{"compound": "purple plague (AuAl2)", "space_group": "Fm-3m", "measured": "volume = 18.00 Å³/atom (diffraction)", "method": "r²SCAN+D3(BJ)", "volume [Å^3/atom]": 17.9}
{"compound": "Cu4Zn5", "space_group": "I4/mmm", "method": "r2SCAN meta-GGA", "density of states within about 0.2 eV of the Fermi energy [states/eV per atom]": 0.204}
{"compound": "CdHg3Zn4Se8", "space_group": "P3m1", "method": "Stillinger-Weber (force field)", "lowest zone-centre optic mode frequency (negative when imaginary) [cm⁻¹]": 19.40}
{"compound": "AgHS", "space_group": "Aem2", "method": "DSH", "calculated band gap [eV]": 3.37}
{"compound": "InGaAlP3", "space_group": "P3m1", "system": "on the lattice of InGaAlAs3", "method": "PBE0", "calculated band gap [eV]": 1.98}
{"compound": "SnNi5", "space_group": "P-62m", "method": "GGA-PBEsol", "K_0 [GPa]": 202}
{"compound": "Li4NiN2", "space_group": "Immm", "method": "GGA-PBEsol", "remark": "not the ground state", "density of states within about 0.2 eV of the Fermi energy [states/eV per atom]": 0.218, "spin polarisation near the Fermi level [%]": 2.54, "VRH shear modulus G [GPa]": 27.10, "Young's modulus (Voigt–Reuss–Hill average) [GPa]": 68.80, "ν (Hill average)": 0.269, "polycrystalline longitudinal sound velocity [km/s]": 6.173}
{"compound": "CdHg3Zn4Te8", "space_group": "P3m1", "method": "Stillinger-Weber (force field)", "lowest zone-centre optic mode frequency (negative when imaginary) [cm⁻¹]": 15.91}
{"compound": "BeMg2Te3", "space_group": "Cmc2_1", "method": "PET-OMAD-S+D3(BJ) (machine-learned potential)", "K_0 [GPa]": 45}
{"compound": "Sr3PtAl2InSi2", "space_group": "Amm2", "method": "PET-OMAD-S (machine-learned potential)", "VRH shear modulus G [GPa]": 42.31, "Young's modulus (Voigt–Reuss–Hill average) [GPa]": 103.6, "ν (Hill average)": 0.225, "polycrystalline longitudinal sound velocity [km/s]": 4.609, "speed of sound (shear waves, polycrystal) [km/s]": 2.747, "elastic Debye temperature θ_D [K]": 320.8}
{"compound": "Al3B4Sb5As2", "space_group": "Imm2", "method": "PET-OMAD-S (machine-learned potential)", "remark": "without LO-TO splitting", "ω_max(Γ) [cm⁻¹]": 595}
{"compound": "CePtSi", "space_group": "I4_1md", "system": "under 1.5 GPa", "method": "GGA-PBEsol", "density of states within about 0.2 eV of the Fermi energy [states/eV per atom]": 1.619}
{"compound": "Ba3SrGe2O6", "space_group": "P-3m1", "method": "HSE06 hybrid DFT", "calculated minimum direct band gap [eV]": 3.225}
{"compound": "MoGe2", "space_group": "P6222", "measured": "MoGe2 (Pnma): volume = 15.65 Å³/atom (diffraction)", "method": "MS1", "volume [Å^3/atom]": 14.9}
{"compound": "Ba4AsTe3", "space_group": "Pm-3m", "method": "GGA-PBEsol", "ΔH_f [eV/atom]": -1.50}
{"compound": "PbSn4CdSe6", "space_group": "P2/m", "method": "r2SCAN meta-GGA", "calculated band gap [eV]": 0.00}
{"compound": "H8As2ClF", "space_group": "F-43m", "method": "GGA-PBEsol", "average electron effective mass [m₀]": 0.37}
{"compound": "LaYMgAl", "space_group": "P4mm", "method": "PET-OMat-S (machine-learned potential)", "VRH shear modulus G [GPa]": 22.94, "Young's modulus (Voigt–Reuss–Hill average) [GPa]": 58.20, "elastic constant C11 [GPa]": 57.25, "elastic constant C12 [GPa]": 35.82, "elastic constant C13 [GPa]": 35.97, "elastic constant C33 [GPa]": 48.38}
{"compound": "NaPdSb", "space_group": "P6_3/mmc", "method": "r2SCAN meta-GGA", "remark": "doubtful", "density of states within about 0.2 eV of the Fermi energy [states/eV per atom]": 0.484}
{"compound": "La2STeH2", "space_group": "P-3m1", "method": "MS1", "calculated minimum direct band gap [eV]": 2.091}
{"compound": "SnIn2GeP4", "space_group": "Fmm2", "system": "biaxially strained by -3% in the (001) plane", "method": "r2SCAN meta-GGA", "unit cell dimension a [angstrom]": 7.723, "lattice constant b [angstrom]": 9.111, "unit-cell parameter c [angstrom]": 10.75, "density ρ [g/cm^3]": 4.783, "mean nearest-neighbour distance [angstrom]": 2.410, "shortest center-to-vertex distance in the Ge coordination polyhedron [angstrom]": 2.297}
{"compound": "LaIr2Sn2", "space_group": "I4/mmm", "method": "GGA-PBEsol", "K_0 [GPa]": 126}
{"compound": "Zr8Co6PdPt", "space_group": "P2/m", "method": "EAM (force field)", "volume [Å^3/atom]": 17.1}
{"compound": "Cu3Pt2Ni", "space_group": "P3m1", "method": "DFT-LDA", "remark": "doubtful: it includes the strain energy of another functional's geometry", "ΔH_f [eV/atom]": 0.02}
{"compound": "TaMo3S4Te4", "space_group": "Pm", "method": "rev-vdW-DF2", "density of states within about 0.4 eV of the Fermi energy [states/eV per atom]": 0.311}
{"compound": "Zr4O4TeS3", "space_group": "I4mm", "method": "r²SCAN+D3(BJ)", "energy at which optical absorption first reaches 10 per micrometre [eV]": 2.392, "reflectivity at 589 nm [%]": 29.95, "refractive index at a wavelength of 589 nm": 3.415, "extinction coefficient at 589 nm": 0.091, "refractive index at a wavelength of 193 nm": 2.084, "extinction coefficient at 193 nm": 1.763}
{"compound": "WTi2S2Se2Te2", "space_group": "P3m1", "system": "lattice fixed to that of WMo2S2Se2Te2", "method": "rVV10", "density of states within about 0.4 eV of the Fermi energy [states/eV per atom]": 0.624}
{"compound": "Sc2InGa2N5", "space_group": "I4mm", "method": "r2SCAN meta-GGA", "energy at which optical absorption first reaches 10 per micrometre [eV]": 3.241, "reflectivity at 589 nm [%]": 26.86, "refractive index at a wavelength of 589 nm": 3.139, "refractive index at a wavelength of 193 nm": 2.440, "extinction coefficient at 193 nm": 2.075}
{"compound": "RbVN2", "space_group": "Fd-3m", "method": "GGA-PBEsol", "lowest zone-centre optic mode frequency (negative when imaginary) [cm⁻¹]": -107.5, "refractive index difference n_e − n_o": 0.000}
{"compound": "SrLaFeSnO6", "space_group": "Pc", "method": "GGA-PBEsol", "remark": "not the ground state", "volume [Å^3/atom]": 12.7}
{"compound": "Cs2KVCl6", "space_group": "Fm-3m", "method": "PBEsol+SOC", "maximum local spin moment [μB]": 1.848, "largest magnitude of the atomic orbital moment μ_L [μB]": 0.107}
{"compound": "PbZnSe2", "space_group": "P4/mmm", "method": "HSE06 hybrid DFT", "density of states within about 0.2 eV of the Fermi energy [states/eV per atom]": 0.262}